First-principles data

Crystal; Space group; Method; Remark; Formation enthalpy [eV per atom]; measured
WNbO₄; Cmmm; HSE06; doubtful: it includes the strain energy of another functional's geometry; -2.15; -
W₃V; P4/mmm; MACE-MPA-0 (machine-learned potential); -; -0.08; -
Al₂NiSc; Cmcm; N12; -; -0.69; -
InAlB₂PAs₃; Cm; MACE-MPA-0+D3(BJ) (machine-learned potential); -; 0.07; -
B₂AsSb; R3m; HSE06; doubtful: it includes the strain energy of another functional's geometry; 0.17; -
Sb4BNAs4; I-4; r2SCAN; -; 0.27; -
AgInTe2; P-4m2; PET-MAD-S 1.6 (machine-learned potential); -; -0.37; AgInTe2 (I-42d): formation enthalpy = -115 kJ/mol (at 298 K, by electromotive force measurements)
ordered PbGe₀.₅Si₃.₅; Imm2; PET-OMAD-S (machine-learned potential); -; 0.23; -
Al₂AuTi₃; P4/mmm; MACE-MPA-0 (machine-learned potential); -; -0.40; -
SnRb₂H₆; P-3m1; r²SCAN+SOC; -; -0.07; -
Ca2La4Pd5Pt; I4/mmm; PBEsol; -; -0.74; -
LaCaSbTe; R3m; PBEsol; -; -1.39; -
ordered Hf₀.₅Zr₁.₅Cu; P4mm; rev-vdW-DF2; doubtful: it includes the strain energy of another functional's geometry; -0.17; -
Ge3C; P-6m2; optB86b-vdW; doubtful: it includes the strain energy of another functional's geometry; 0.57; -
CsCl-type ZrCo; -; PBEsol; not the ground state; -0.31; formation enthalpy = -71.6 kJ/mol (298 K, direct synthesis calorimetry)
AlInS₃; R3m; MS0; doubtful: it includes the strain energy of another functional's geometry; -0.90; -
Ru₄YLa; F-43m; SevenNet-0 (machine-learned potential); -; -0.22; -
CuSr₂I₆; C2/m; PET-OMat-S (machine-learned potential); doubtful: it includes the strain energy of another functional's geometry; -1.23; -
Zn₄HgCdS₆; P3m1; r2SCAN; -; -0.81; -
AlGa₄P₂As₃; R3m; r2SCAN; -; -0.52; -
Nb2VC3; P4/mmm; OFR2; doubtful: it includes the strain energy of another functional's geometry; -0.61; -
Ga₂LiNaSe₄; I-4; PET-OMAD-S+D3(BJ) (machine-learned potential); -; -0.80; -
IrRu₂Hf₃; P4/mmm; optB88-vdW; doubtful: it includes the strain energy of another functional's geometry; -0.86; -
TaHfB₂; Amm2; MS-B86bl; -; -0.77; -